Calculated properties

Q: What does PET-OMat-S (machine-learned potential) give for HfZr2Ti3Nb3Pd3 in Cmm2, orthorhombic?
A: The bulk modulus is 136 GPa.

Q: What does r²SCAN give for MgY3N in Pm-3m, cubic?
A: The bulk modulus is 76 GPa.

Task: estimate the r²SCAN result for Ti3RuZnCd in I4/mmm, tetragonal.
Answer: bulk modulus 139 GPa

Q: What does MACE-MPA-0 (machine-learned potential) give for CuIn3P2Se2 in P-4m2?
A: The bulk modulus is 56 GPa.

Task: estimate the PET-OMAD-S+D3(BJ) (machine-learned potential) result for BiSeI in P6_3mc, hexagonal.
Answer: bulk modulus 29 GPa

Q: What does GGA-PBEsol give for RbMgSb in P4/nmm?
A: The bulk modulus is 22 GPa.

Task: estimate the GGA-PBEsol result for TaNbMo3 in I4mm, tetragonal.
Answer: bulk modulus 247 GPa

Task: estimate the MACE-MPA-0+D3(BJ) (machine-learned potential) result for CaZn2SO6 in R-3.
Answer: bulk modulus 107 GPa

Task: estimate the PET-OMAD-S (machine-learned potential) result for KAlSe2 in I4/mcm, tetragonal.
Answer: bulk modulus 26 GPa

Task: estimate the GGA-PBEsol result for Nb4MoC2N3 in P-6m2, hexagonal.
Answer: bulk modulus 333 GPa

Task: estimate the EAM (force field) result for Ni3PdAg in C2/c.
Answer: bulk modulus 131 GPa

Task: estimate the MACE-MPA-0 (machine-learned potential) result for Ga3AlN3Sb in Amm2, orthorhombic.
Answer: bulk modulus 83 GPa

Task: estimate the GGA-PBEsol result for CsCo2P2 in I4/mmm, tetragonal.
Answer: bulk modulus 62 GPa

Task: estimate the GGA-PBEsol result for KNa2LaI6 in R3, rhombohedral.
Answer: bulk modulus 12 GPa

Task: estimate the PET-OMAD-S (machine-learned potential) result for MgSiO3 in R32, rhombohedral.
Answer: bulk modulus 209 GPa
In the lab, MgSiO3 (perovskite (GdFeO3 type), Pnma) shows a bulk modulus of 246.4 GPa (Hill average).

Q: What does GGA-PBEsol give for Nb3Mo in Immm, orthorhombic?
A: The bulk modulus is 204 GPa.
In experiments on Nb0.75Mo0.25 (alloy, Im-3m), the bulk modulus is 188.8 GPa (298 K, ultrasonic pulse superposition).

Task: estimate the MACE-MPA-0 (machine-learned potential) result for Ba2ScO3Cl in P4/nmm, tetragonal.
Answer: bulk modulus 63 GPa

Task: estimate the PET-OMat-S (machine-learned potential) result for CsZnSbBr6 in P312, trigonal.
Answer: bulk modulus 12 GPa

Task: estimate the GGA-PBEsol result for InPO4 in I4_1/amd, tetragonal.
Answer: bulk modulus 150 GPa
When InPO4 (Cmcm) is measured, the bulk modulus is 97 GPa (powder, synchrotron XRD in a diamond anvil cell).

Task: estimate the GGA-PBEsol result for α-BiB3O6.
Answer: bulk modulus 45 GPa
Experimentally, BiB3O6 (C2) has a bulk modulus of 38 GPa (high-pressure powder XRD).

Q: What does PET-OMat-S (machine-learned potential) give for Ta3Ti2 in I4/mmm, tetragonal (remark: doubtful: it relaxed to a cell whose proportions differ from the given one's by over 8%)?
A: The bulk modulus is 140 GPa.

Task: estimate the GGA-PBEsol result for BaHfAu2Ga2 in P-6m2, hexagonal.
Answer: bulk modulus 82 GPa

Task: estimate the MACE-MPA-0 (machine-learned potential) result for Hf4CoSi in I422, tetragonal.
Answer: bulk modulus 144 GPa

Task: estimate the HSE result for Sr2Ag3In in Cm, monoclinic.
Answer: bulk modulus 38 GPa